Simulation summary

According to PBEsol, hafnium titanium oxide (Hf2TiO6) (space group C2/m, monoclinic) has a mean electronic relative permittivity of 4.650 and a long-wavelength refractive index (mean over directions) of 2.156. At the MACE-MPA-0 (machine-learned potential) level, the Nb-Ru compound Nb2Ru (space group I4/mcm, tetragonal) (on the lattice of Nb2Fe) (remark: without LO-TO splitting) shows a top optical phonon of 326 cm-1. At the r2SCAN level, Ga2SeTe2 (space group Imm2, orthorhombic) (+2% biaxial strain in the (001) plane) shows a longest distance from Te to its first shell of neighbours of 2.688 Å and a strain normal to the (001) plane of -1.746 %. According to LDA, LaCu2BiO2Te2 (space group P4mm) (remark: doubtful: the gap is so narrow that the bands may be crossed or inverted) has a computed smallest direct gap of 0.175 eV. According to AM05, the W-Cr compound W5Cr (space group P4/mmm, tetragonal) has a density of states within about 0.2 eV of the Fermi level of 0.534 states/eV per atom. According to r2SCAN, the Pd-Ni-Cu-Al compound PdNiCuAl (space group I-4m2, tetragonal) has a phonon-limited resistivity at 300 K of 4 μΩ cm. According to HSE06, L12 Pt3In (space group Pm-3m) (+1.2% uniaxial strain along [001]) has a density of states within about 0.2 eV of the Fermi level of 0.598 states/eV per atom, a mean Fermi velocity of 4.901 10⁵ m/s, an energy relative to the unstrained cell of 1.266 meV/atom and a uniaxial stress, positive in tension of 2.039 GPa. At the PBEsol level, ordered Cs0.25Na0.25K0.5I (space group P2/m, monoclinic) shows a lowest optical phonon at the zone centre (negative if imaginary) of 24.38 cm⁻¹, a mean electronic relative permittivity of 3.048 and a long-wavelength refractive index (mean over directions) of 1.746. According to LDA, Sc4AsP2Te (space group Cmmm, orthorhombic) has a density of states within about 0.2 eV of the Fermi level of 0.261 states/eV per atom. According to PET-MAD-S 1.6 (machine-learned potential), Li2SnO3 (space group Cmc21) has a bulk modulus of 63 GPa. According to PET-OMat-S (machine-learned potential), the V-Pt-Ga compound VPtGa (space group P63/mmc, hexagonal) (remark: not the ground state; without LO-TO splitting) has a top optical phonon of 225 cm-1. At the EAM (force field) level, MoAg3 (space group Pmmm) (remark: doubtful: it relaxed to a cell whose proportions differ from the given one's by over 8%) shows a bulk modulus of 110 GPa. At the PBEsol level, SrZnF4 (space group I41/a) shows a lattice constant a of 5.431 Å, a lattice constant c of 11.62 Å, a density of 4.436 g/cm³ and a mean distance to the nearest neighbour of 2.012 Å. In the lab, SrZnF4 (I41/a) shows a = 5.44, c = 11.645 Å (scheelite). At the PET-OMat-S (machine-learned potential) level, ordered Ge0.75Si0.25O2 (space group Cmmm, orthorhombic) shows a mean lattice thermal conductivity at 300 K of 28.78 W/(m K) and a mean lattice thermal conductivity at 300 K with a single isotope of each element of 29.95 W/(m K). According to HSE06, silver aluminum sulfide (space group R-3m, rhombohedral) (-2.4% uniaxial strain along [1-100]) has a lattice constant a of 3.483 Å, a lattice constant c of 21.86 Å, a density of 4.250 g/cm³, a mean distance to the nearest neighbour of 2.368 Å, a shortest distance from S to its first shell of neighbours of 2.365 Å and a longest distance from S to its first shell of neighbours of 2.411 Å. Experiment gives unstrained AgAlS2 (chalcopyrite, I-42d) a density of 3.94 g/cm³. At the r2SCAN level, ordered Cs0.75Rb0.25Br (space group Cmmm, orthorhombic) (+1% uniaxial strain along [001]) shows an energy relative to the unstrained cell of 0.146 meV/atom and a uniaxial stress, positive in tension of 0.100 GPa. According to HSE06, hcp aluminum has a volume of 16 Å³/atom. As measured, Al (Fm-3m) has a volume of 16.60 Å³/atom (diffraction). According to HSE06, the Ta-Pd compound Ta8Pd (space group I4/mmm, tetragonal) has a density of states within about 0.2 eV of the Fermi level of 0.564 states/eV per atom. According to HSE06, Cu2In2S3O (space group Cm, monoclinic) has an energy of formation of -0.6 eV/atom. At the r2SCAN level, gamma-germanium nitride (space group Fd-3m, cubic) (remark: doubtful: two programs disagree under PBEsol) shows an energy of formation of -0.1 eV/atom. In experiments on Ge3N4 (phase not stated), the formation enthalpy is -65.3 kJ/mol (298 K). According to optPBE-vdW, CmPd2 (space group Fd-3m, cubic) (remark: not the ground state) has a volume of 19 Å³/atom. According to r2SCAN, ordered In0.2Ga0.8P0.4As0.6 (space group R3m, rhombohedral) (+2.4% biaxial strain in the (0001) plane) has a volume of 24 Å³/atom. At the PET-MAD-S 1.6 (machine-learned potential) level, the Rh-Sn compound RhSn2 (space group Fm-3m, cubic) (+2% biaxial strain in the (001) plane, other dimensions held) (remark: without LO-TO splitting) shows a top optical phonon of 148 cm-1. At the PET-OMat-S (machine-learned potential) level, scandium cadmium carbide (Sc2Cd2C) (space group R-3m, rhombohedral) shows a shear modulus (Hill average) of 23.79 GPa, a Young's modulus (Hill average) of 63.01 GPa, an elastic constant C11 of 120.6 GPa, an elastic constant C12 of 47.65 GPa, an elastic constant C13 of 24.95 GPa and an elastic constant C33 of 106.8 GPa. At the HSE06 level, MgCd2Zn2O5 (space group R3m) (+1% biaxial strain in the (10-10) plane) shows a strain normal to the (10-10) plane of -1.121 %. According to HSE06, α-cobalt (space group P63/mmc, hexagonal) (+4.5% shear strain between [1-100] and [0001]) (remark: doubtful: it relaxed to a cell whose proportions differ from the given one's by over 8%) has a density of states within about 0.2 eV of the Fermi level of 0.472 states/eV per atom, a spin polarisation near the Fermi level of -54.58 %, a largest spin moment on one atom of 2.032 μB, an energy relative to the unstrained cell of -57.01 meV/atom and a shear stress of -1.927 GPa. In the lab, unstrained Co (P63/mmc) shows an ordered moment of 1.71 μB (powder, for Co). According to LDA, Sn2Ge5Si (space group P3m1) (+3% uniaxial strain along [0001]) has an energy relative to the unstrained cell of 8.808 meV/atom and a uniaxial stress, positive in tension of 3.595 GPa. At the PBEsol level, aluminum vanadate (space group Cmcm, orthorhombic) shows a bulk modulus of 114 GPa. According to PET-MAD-S 1.6 (machine-learned potential), the Ti-Ru-Rh-Sn compound TiRuRhSn (space group F-43m, cubic) (remark: doubtful: the cell is unstable against strain in DFT) has a shear modulus (Hill average) of 44.09 GPa, a Young's modulus (Hill average) of 122.5 GPa, an elastic constant C11 of 204.9 GPa, an elastic constant C12 of 174.1 GPa, an elastic constant C44 of 86.10 GPa and a Poisson's ratio (Hill average) of 0.389. According to r2SCAN, Be2SnGeAs4 (space group I-4) (+2% biaxial strain in the (001) plane, other dimensions held) (remark: without LO-TO splitting) has a top optical phonon of 505 cm-1. According to PBEsol, BaIrRhC2 (space group I-4m2) has an elastic constant C33 of 182.7 GPa, an elastic constant C44 of 25.60 GPa, a Drude plasma energy (mean over directions) of 3.171 eV, a Drude plasma energy (in the basal plane) of 3.205 eV, a Drude plasma energy (along c) of 3.103 eV and a resistivity times mean free path, ρλ (mean over directions) of 28.13 10⁻¹⁶ Ω m². According to PBEsol, ordered Ga0.4Al0.6As0.8Sb0.2 (space group R3m, rhombohedral) has a shear modulus (Hill average) of 37.49 GPa, a Young's modulus (Hill average) of 94.48 GPa, an elastic constant C11 of 121.8 GPa, an elastic constant C12 of 39.64 GPa and an elastic constant C13 of 33.79 GPa.